First-principles data

Ga₅AlP₆ in C222, #21, Si_P center (next to 4 Ga), 1/12 substitution by r²SCAN → ΔE_sub 2.0 eV
Ga₃Al₂P₅ (112̄0) in R3m, #160, t_film = 3.9 Å by GGA-PBEsol → conduction band minimum below the vacuum level 3.8 eV
NbWAl6 in Cmmm, neutral Al-on-Nb antisite, 32-atom cell by r²SCAN → density of states within about 0.4 eV of the Fermi energy 0.316 states/eV per atom
NbSi₂C₃ in P3m1, #156, neutral Nbᵢ center, supercell of 24 atoms by GGA-PBEsol → density of states within about 0.4 eV of the Fermi energy 0.259 states/eV per atom
hP12-WB₂ in P6₃/mmc, #194, C_B center (site 2 of 3), 3.12% C substitution by GGA-PBEsol → density of states within about 0.4 eV of the Fermi energy 0.294 states/eV per atom
PdNiP in P31m, #157 by GGA-PBEsol → a 5.956 Å, length of lattice vector c 3.588 Å
Rh₂Ni₃Al₁₀ in P4/mmm, #123, neutral Ni_Rh center, supercell of 30 atoms by GGA-PBEsol → average outward movement of the atoms coordinating the defect site -0.038 Å, maximum atomic displacement in the host lattice 0.066 Å
LaAlO₃ (100) in I4/mcm, #140, t_film = 5.4 Å by GGA-PBE → surface formation energy 1.0 J m-2
GaAlAsSb in Cm, (010) surface, 6.3 Å film by GGA-PBE → surface formation energy 0.5 J m-2
m-ZrO₂ by SevenNet-0 (machine-learned potential) → enthalpy of formation -3.4 eV per atom [experiment: formation enthalpy = -1094.8 kJ/mol (monoclinic, 298 K)]
CoNiSi4 in P4/mmm, Ag substituting for Ni, 1 in 4 by AM05 (remark: doubtful: it includes the strain energy of another functional's geometry) → ΔE_sub 3.4 eV
Nb2WMoS8 in P3m1 by optB88-vdW (remark: doubtful) → density of states within about 0.4 eV of the Fermi energy 0.353 states/eV per atom
BiPO₄ in Cmcm, #63 by MACE-MPA-0 (machine-learned potential) → cell volume per atom 14 Å^3/atom [experiment: BiPO4 (P21/m): volume = 13.44 Å³/atom (diffraction)]
In, (0001) thin film, thickness of about 14 Å, with substitution of the outermost In by Cu by GGA-PBE → work function 4.1 eV
Ni₂Cu₃ (101̄1) in R3̄m, #166, t_film = 6.4 Å by r²SCAN → density of states within about 0.2 eV of the Fermi energy 0.929 states/eV per atom
YTaO4 in P21, (100) surface, 15.3 Å film by HSE06@PBE → calculated lowest direct band-gap energy E_dir 4.801 eV [experiment: bulk YTaO4 (C2/c): band gap = 5.0 eV (transmittance)]
ZnO (110) in F4̄3m, #216, t_film = 9.7 Å by GGA-PBEsol → conduction band minimum below the vacuum level 4.9 eV [experiment: ZnO (P63mc): electron affinity = 4.3 eV]
Zn₂SiO₄ in I4̄2d, #122, neutral V_Si center, supercell of 28 atoms by HSE06@PBE (remark: doubtful) → calculated widest band gap in the vicinity of the Fermi level 1.986 eV [experiment: undoped Zn2SiO4 (willemite, R-3): band gap = 5.4 eV]
GeSiO4 in Cmmm, (100) surface, 6.1 Å film by HSE06@PBE → E_vac − E_VBM 9.6 eV
Ni3Sn in P63/mmc, Pb substituting for Sn, 1 in 6 by GGA-PBEsol → a 5.250 Å, length of lattice vector c 4.204 Å, average nearest-neighbor distance at the 12-coordinate dopant site 2.656 Å, ΔV_atom/V_atom 1.022 %
TaW (100) in Cmmm, #65, t_film = 11.2 Å by GGA-PBEsol → average distance from each atom to its closest neighbor 2.696 Å, distance between the top and bottom atomic planes of the slab 9.490 Å, separation of the closest pair of atoms 2.624 Å
TaTe2 in R-3m, sheet, 2 layers by DFT-LDA → work function 4.7 eV
MoPAs in Cmc21, (010) surface, 17.3 Å film by GGA-PBEsol → calculated VBM–CBM gap 0.0 eV
Mo, neutral V_Mo center, supercell of 32 atoms by r²SCAN → average outward movement of the atoms coordinating the defect site -0.010 Å, maximum atomic displacement in the host lattice 0.031 Å
Al₂AsSb (112̄0) in R3m, #160, t_film = 8.5 Å by SCAN → E_vac − E_VBM 5.3 eV
InGa₂Al₃N₆ in Cm, #8, neutral V_Ga center (site 2 of 2), supercell of 36 atoms by GGA-PBE → calculated widest band gap in the vicinity of the Fermi level 1.366 eV, calculated HOMO-LUMO gap 0.000 eV
cubic CaTiO₃ in Pm3̄m, #221 by DFT-LDA → bulk modulus B 208 GPa [experiment: CaTiO3 (perovskite, Pnma): bulk modulus = 177 GPa (isotropic aggregate)]
Ta₂C, (101̄0) thin film, thickness of about 8 Å, with substitution of the outermost Ta by Nb by DFT-LDA → density of states within about 0.2 eV of the Fermi energy 0.757 states/eV per atom
chalcopyrite ZnSiAs2 in I-42d, Bi substituting for Si, 1 in 8 by PET-OMAD-S (machine-learned potential) → ΔE_sub 1.4 eV
H₄SnN₂F₂ in C2/m, #12, neutral V_Sn center, supercell of 36 atoms by HSE06@PBE (remark: doubtful) → calculated widest band gap in the vicinity of the Fermi level 1.919 eV
PtPdSi₂ (100) in Pmn2₁, #31, t_film = 5.3 Å by GGA-PBE (remark: doubtful: it includes the strain energy of another functional's geometry) → surface formation energy 1.6 J m-2
RbF (001) in Fm3̄m, #225, t_film = 10.9 Å by HSE06@PBE → conduction band minimum below the vacuum level 0.6 eV